Computed values

Compound & Symmetry & Theory & Average volume per atom [Å3/atom] & experimental value \\
\hline
Ruddlesden-Popper barium orthostannate & I4/mmm, No. 139 & rigid-ion Morse (force field) & 16 & volume = 16.17 Å³/atom (diffraction) \\